- SnGa2Te [I-42d]: DFT-r2SCAN lattice constant a 6.194 Å, lattice constant c 12.50 Å
- Ti3Nb2C5 [C2/m], point defect H_i⁰, calculated in a cell of 30 atoms: DFT-r2SCAN density of states within about 0.4 eV of the Fermi level 0.280 states/eV per atom
- Ga3Tl6Zr2Hf [Fmmm]: HSE12s calculated band gap 0.0 eV
- In2V3Ti [Amm2]: DFT-r2SCAN bulk modulus 134 GPa
- ZnW2Ti3, film, in (110) orientation,, approximately 9 Å thick, with Hf on the outermost Ti sites: DFT-HSE06 calculated band gap 0.0 eV
- InNi2Np2 [P4/mbm]: DFT-HSE06 (remark: not the ground state) calculated band gap 0.0 eV
- BeSnCdSe3 [P2_1/m]: DFT-PBEsol volume 25 Å³ per atom
- SnPbSTe (010) surface [P2_1/m], thickness t = 8.6 Å: DFT (LDA) (remark: doubtful: it includes the strain energy of another functional's geometry) surface energy 0.3 J/m²
- Zn11CdS2Se10 [P1], close pair: vdW-DF-cx calculated widest gap near the Fermi level 1.428 eV, calculated gap between filled and empty levels 1.428 eV
- In2ZnSc [Cmcm], point defect H_i⁰, 32 atoms per supercell, pure elements as reference: BEEF-vdW (remark: doubtful: it includes the strain energy of another functional's geometry) formation energy 0.7 eV
- Pt5MoV4 (110) surface [P4/mmm], thickness t = 7.6 Å: MACE-MPA-0 (machine-learned potential) surface energy 2.4 J/m²
- potassium nitrite (KNO2) [P2_1/c], (001) slab, thickness t = 10.1 Å: DFT-HSE06 surface energy 0.1 J/m²
- La4GeP2 [Cmcm], (010) surface, 13.7 Å film: DFT-PBEsol surface energy 1.2 J/m²
- La2GeI2 [P-3m1], free-standing 2D crystal, 2L: r2SCAN+rVV10 electron affinity 4.5 eV
- Al8Fe4Sc [I4/mmm]: GAM density of states within about 0.4 eV of the Fermi level 0.565 states/eV per atom, spin polarisation near the Fermi level -36.08 %, largest spin moment on one atom 1.910 μB [lab value: ordered moment 1.19 μB (single crystal, for Fe, 8 K, single-crystal neutron diffraction)]
- Ti3Cu2O8 [C2/m], point defect Nb_Ti (site 1 of 2), substitution level 1/6: DFT-r2SCAN (remark: not the ground state) substitution energy 0.9 eV
- Ir5Ge7 [I4mm], point defect Ir_Ge⁰ (site 3 of 3), Ge-rich limit, 36-atom supercell: DFT-r2SCAN formation energy 2.0 eV
- VRh4Pt4 [I4/mmm], (110) surface, 5.8 Å film: DFT-HSE06 (remark: doubtful: it includes the strain energy of another functional's geometry) surface energy 2.1 J/m²
- Rh6MnCr5 [Cmmm], vanadium substituting for chromium (site 3 of 3), substitution level 1/15: DFT-PBEsol (remark: not the ground state; doubtful) substitution energy -0.8 eV
- RhIr9Nb2 [P4/mmm]: r2SCAN+rVV10 density of states within about 0.4 eV of the Fermi level 0.762 states/eV per atom
- filled skutterudite Pt4LaGe12, point defect H_i⁰, 34 atoms per supercell, pure elements as reference: DFT-r2SCAN formation energy 0.3 eV
- Ti4Si2CN [P-3m1], Ga substituting for Si, 1 in 8: r2SCAN+D3(BJ) substitution energy 0.0 eV
- In3MgLaSr3 [R3m]: DFT-HSE06 calculated band gap 0.0 eV
- BiSn2Cd2Sb3 [C2]: DFT-r2SCAN energy of mixing from CdSnBi2 and CdSnSb2 in the I-42d structure -0.032 meV/atom